Calculated properties

| crystal | symmetry | case | theory | remark | calculated electronic band gap [eV] | expt. |
|---|---|---|---|---|---|---|
| ordered Mg0.2Hg0.8S0.6Te0.4 | I-4m2 | - | r²SCAN | - | 0.22 | - |
| Lu4CS3 | I4/mmm | at the lattice parameters of Sc4CS3 | N12 | - | 0.00 | - |
| Y2AgSi (yttrium silver silicide) | Fm-3m | - | r²SCAN | - | 0.00 | - |
| CdIn4P4Se | R3m | +1.2% shear strain between [1-100] and [11-20] | PBE0+SOC | - | 1.80 | - |
| In2Al3N5 | R3m | at 10 GPa | HSE06 | - | 2.24 | - |
| Sc2S2Te | Immm | +4.5% biaxial strain in (100), no Poisson relaxation | evGW0@PBEsol | - | 2.24 | - |
| BeHg4Se5 | I-4 | - | HSE06 | - | 0.58 | - |
| B2AsSb | P-4m2 | ε = -2.25% along [001], all other strain components zero | EV93 | - | 0.86 | - |
| ordered In0.5Ga0.5Se | P21/m | - | HISS | - | 1.22 | - |
| CaCdO2 (calcium cadmium oxide) | P4/mmm | - | PBE0-1/3 | - | 3.17 | Cd0.5Ca0.5O (alloy, Fm-3m): optical gap 2.83 eV |
| TaVO5 (tantalum vanadium oxide) | P-1 | - | vdW-DF-C09 | - | 1.72 | - |
| BaPdSi2 (barium palladium silicide) | R-3m | - | r²SCAN | - | 0.00 | - |
| ScZrSnN (scandium zirconium tin nitride) | P-6m2 | at the lattice parameters of ScTiSnN | HISS | - | 0.00 | - |
| TiPt2S2Se4 | P3m1 | 1 GPa | HSE06+D3(BJ) | - | 0.00 | - |
| Ra4AsP3H4 | R3m | - | HSE06 | - | 1.66 | - |
| Ta2GaB (tantalum gallium boride) | P63/mmc | - | HISS+SOC | - | 0.00 | - |
| 2H-tungsten diselenide | P63/mmc | 3 GPa | HSE06+D3(BJ) | - | 1.28 | WSe2 (P63/mmc) at ambient pressure: band gap 1.23 eV |
| intermetallic WTaPd4 | P4/mmm | - | GGA-PBEsol | - | 0.00 | - |
| intermetallic Zr2MgAl | Cmmm | - | HSE06 | - | 0.00 | - |
| HRhS2 | Pmn21 | - | HSE12 | - | 1.78 | - |
| LaAlTa2O8 (lanthanum aluminum tantalum oxide) | Cmmm | - | RS-DDH | - | 4.61 | - |
| ZnAlAsSe | R3m | - | HSEsol | - | 2.29 | - |
| Hf2PtSe3Te3 | Cm | - | HSE06+D3(BJ) | - | 0.68 | - |
| Mo3N (molybdenum nitride) | P-6m2 | - | optB88-vdW | - | 0.00 | - |
| intermetallic VAuGa | P-62m | - | GGA-PBEsol | not the ground state | 0.00 | - |
| Hf2N2Se | Immm | at the lattice parameters of Hf2N2S | HSE06 | - | 2.94 | - |
| TiMo3S4Te4 | P3m1 | +0.5% uniaxial strain along [11-20] | HSE06+D3(BJ) | - | 0.00 | - |
| intermetallic CaZnGa2Al | I-4m2 | (001) in-plane biaxial strain of -1.5% | HISS | - | 0.00 | - |
| intermetallic RuZnGaAl | F-43m | - | HSE03 | - | 0.00 | - |
| Na2PdS2 (sodium palladium sulfide) | Cmc21 | - | HSE06 | - | 2.05 | - |
| KScO2 (potassium scandium oxide) | P63/mmc | - | B1WC | - | 5.26 | - |
| intermetallic Ti2Cr | Cmcm | (001) in-plane biaxial strain of -1% | HSE06 | - | 0.00 | - |